Computed values

crystal & space group & functional & result & observed \\
\hline
Fe$_{3}$SiO$_{5}$ & P-31m & r2SCAN+U & mass density 3.93 g/cm3; energy relative to competing phases 176 meV per atom & - \\
palladium platinum iodide (PdPtI$_{4}$) & P-1 & optB86b-vdW & mass density 6.86 g/cm3 & - \\
BaBeGeO$_{4}$ & Cm & r²SCAN & mass density 4.65 g/cm3; atomisation energy per atom 5.64 eV per atom & - \\
manganese nickel copper germanide (Mn$_{4}$Ni$_{3}$Cu$_{3}$Ge$_{2}$) & P-6m2 & r²SCAN & volume per atom 12.9 Å^3/atom & - \\
sodium iron fluoride (NaFe$_{2}$F$_{6}$) & C2 & r2SCAN+U & mass density 3.81 g/cm3 & - \\
Zr$_{2}$CCl$_{2}$ & R-3m & r2SCAN+rVV10 & enthalpy of formation -1.74 eV per atom & - \\
AgNiF3 & Cmcm & r²SCAN & mass density 6.18 g/cm3; energy relative to competing phases -2 meV per atom; atomisation energy per atom 3.86 eV per atom & - \\
KCa(OH)3 & P1 & r²SCAN & volume per atom 12.4 Å^3/atom & - \\
barium beryllium nitride (BaBe$_{2}$N$_{2}$) & I4/mcm & HSE06 & theoretical minimum direct energy gap 2.39 eV; mass density 4.58 g/cm3; energy relative to competing phases -112 meV per atom & - \\
LiW$_{2}$BO$_{8}$ & Pnn2 & r²SCAN & magnetic moment 0.00 μB per atom & - \\
strontium beryllium phosphide (Sr$_{2}$BeP$_{2}$) & P2$_{1}$/c & HSE06 & theoretical band gap 1.70 eV & - \\
LaMn$_{2}$AsF$_{4}$ & R3m & r2SCAN+U & enthalpy of formation -2.51 eV per atom & - \\
Fe7RhH & I-4m2 & r²SCAN & magnetic moment 2.20 μB per atom & - \\
tantalum rhenium silicide (TaReSi) & P-62m & r²SCAN & magnetic moment 0.00 μB per atom & - \\
thorium nickel arsenide (Th$_{7}$Ni$_{3}$As$_{14}$) & Imm2 & r²SCAN & enthalpy of formation -1.10 eV per atom & - \\
BeTe & Pnma & HSE06 & theoretical band gap 2.57 eV & BeTe (zincblende, F-43m): band gap = 2.7 eV \\
intermetallic LiSrBi & P6$_{3}$/mmc & PBE & enthalpy of formation -0.84 eV per atom & - \\
gadolinium telluride (GdTe$_{2}$) & Pbcm & r²SCAN & enthalpy of formation -1.35 eV per atom & - \\
ilmenite-type MnGeO3 & R-3 & r2SCAN+rVV10 & enthalpy of formation -1.96 eV per atom & - \\
NaCoAsO$_{4}$ & R-3 & r²SCAN & magnetic moment 0.43 μB per atom & - \\
intermetallic EuMg$_{2}$In$_{5}$ & P4/mmm & PBE & enthalpy of formation -0.24 eV per atom & - \\
AgNbSe2 & P63mc & HSE06 & theoretical band gap 0.24 eV & - \\
Tl$_{3}$Ta$_{3}$O$_{6}$(BO$_{3}$)$_{2}$ & P-62m & r²SCAN & volume per atom 13.4 Å^3/atom & - \\
magnesium manganese germanide (MgMn$_{2}$Ge$_{2}$) & I4/mmm & r²SCAN & theoretical band gap 0.00 eV & - \\